Computed values

TiNbCN in P4/mmm by r²SCAN -> resistivity times mean free path, ρλ (mean over directions) 7.085 10⁻¹⁶ Ω m², resistivity times mean free path, ρλ (in the basal plane) 7.258 10⁻¹⁶ Ω m², resistivity times mean free path, ρλ (along c) 6.762 10⁻¹⁶ Ω m², Poisson's ratio (Hill average) 0.228, longitudinal speed of sound in a polycrystal 9.243 km/s, transverse speed of sound in a polycrystal 5.485 km/s [expt.: TiNbCN (alloy, Fm-3m): Poisson's ratio = 0.22 (sound velocity)]
rhombohedral As1 C1 Ti2 in R-3m, rhombohedral by r²SCAN -> resistivity times mean free path, ρλ (mean over directions) 11.61 10⁻¹⁶ Ω m², resistivity times mean free path, ρλ (in the basal plane) 8.210 10⁻¹⁶ Ω m², resistivity times mean free path, ρλ (along c) 68.03 10⁻¹⁶ Ω m², Poisson's ratio (Hill average) 0.289, longitudinal speed of sound in a polycrystal 7.199 km/s, transverse speed of sound in a polycrystal 3.923 km/s
AlWCN in P3m1 by PBEsol -> resistivity times mean free path, ρλ (mean over directions) 23.14 10⁻¹⁶ Ω m², resistivity times mean free path, ρλ (in the basal plane) 21.81 10⁻¹⁶ Ω m², resistivity times mean free path, ρλ (along c) 26.33 10⁻¹⁶ Ω m², Poisson's ratio (Hill average) 0.361, longitudinal speed of sound in a polycrystal 6.099 km/s, transverse speed of sound in a polycrystal 2.848 km/s
tetragonal Mo1 Nb1 in P4/mmm, tetragonal, 3/3 superlattice by PBEsol -> resistivity times mean free path, ρλ (mean over directions) 7.313 10⁻¹⁶ Ω m², resistivity times mean free path, ρλ (in the basal plane) 6.701 10⁻¹⁶ Ω m², resistivity times mean free path, ρλ (along c) 8.947 10⁻¹⁶ Ω m², Poisson's ratio (Hill average) 0.336, longitudinal speed of sound in a polycrystal 5.960 km/s, transverse speed of sound in a polycrystal 2.963 km/s
tetragonal Mo2 Pt1 Rh1 in P4mm, tetragonal by PBEsol -> resistivity times mean free path, ρλ (mean over directions) 9.059 10⁻¹⁶ Ω m², resistivity times mean free path, ρλ (in the basal plane) 7.301 10⁻¹⁶ Ω m², resistivity times mean free path, ρλ (along c) 17.47 10⁻¹⁶ Ω m², Poisson's ratio (Hill average) 0.338, longitudinal speed of sound in a polycrystal 5.528 km/s, transverse speed of sound in a polycrystal 2.737 km/s
trigonal Ti1 W2 in P-3m1, trigonal by r²SCAN -> resistivity times mean free path, ρλ (mean over directions) 7.203 10⁻¹⁶ Ω m², resistivity times mean free path, ρλ (in the basal plane) 7.014 10⁻¹⁶ Ω m², resistivity times mean free path, ρλ (along c) 7.614 10⁻¹⁶ Ω m², Poisson's ratio (Hill average) 0.337, longitudinal speed of sound in a polycrystal 4.963 km/s, transverse speed of sound in a polycrystal 2.463 km/s
HfMoCN in P3m1 by PBEsol -> resistivity times mean free path, ρλ (mean over directions) 16.13 10⁻¹⁶ Ω m², resistivity times mean free path, ρλ (in the basal plane) 11.28 10⁻¹⁶ Ω m², resistivity times mean free path, ρλ (along c) 113.8 10⁻¹⁶ Ω m², Poisson's ratio (Hill average) 0.249, longitudinal speed of sound in a polycrystal 6.859 km/s, transverse speed of sound in a polycrystal 3.964 km/s
rhombohedral Si2 Ta1 Zr1 in R-3m, rhombohedral by PBEsol -> resistivity times mean free path, ρλ (mean over directions) 12.86 10⁻¹⁶ Ω m², resistivity times mean free path, ρλ (in the basal plane) 12.66 10⁻¹⁶ Ω m², resistivity times mean free path, ρλ (along c) 13.29 10⁻¹⁶ Ω m², Poisson's ratio (Hill average) 0.320, longitudinal speed of sound in a polycrystal 5.370 km/s, transverse speed of sound in a polycrystal 2.764 km/s
tetragonal C2 V1 Zr1 in P4/mmm, tetragonal by PBEsol -> resistivity times mean free path, ρλ (mean over directions) 10.61 10⁻¹⁶ Ω m², resistivity times mean free path, ρλ (in the basal plane) 12.69 10⁻¹⁶ Ω m², resistivity times mean free path, ρλ (along c) 7.996 10⁻¹⁶ Ω m², Poisson's ratio (Hill average) 0.215, longitudinal speed of sound in a polycrystal 8.867 km/s, transverse speed of sound in a polycrystal 5.340 km/s
cubic Ga1 Li1 in Fd-3m, cubic by PBE -> resistivity times mean free path, ρλ (mean over directions) 40.29 10⁻¹⁶ Ω m²
gamma TiAl by r²SCAN -> resistivity times mean free path, ρλ (mean over directions) 9.155 10⁻¹⁶ Ω m², resistivity times mean free path, ρλ (in the basal plane) 8.521 10⁻¹⁶ Ω m², resistivity times mean free path, ρλ (along c) 10.75 10⁻¹⁶ Ω m², Poisson's ratio (Hill average) 0.233, longitudinal speed of sound in a polycrystal 7.643 km/s, transverse speed of sound in a polycrystal 4.511 km/s [expt.: TiAl (γ, P4/mmm): Poisson's ratio = 0.238]
WSiC2 in P3m1 by PBEsol -> resistivity times mean free path, ρλ (mean over directions) 17.12 10⁻¹⁶ Ω m², resistivity times mean free path, ρλ (in the basal plane) 16.86 10⁻¹⁶ Ω m², resistivity times mean free path, ρλ (along c) 17.68 10⁻¹⁶ Ω m², Poisson's ratio (Hill average) 0.296, longitudinal speed of sound in a polycrystal 6.708 km/s, transverse speed of sound in a polycrystal 3.612 km/s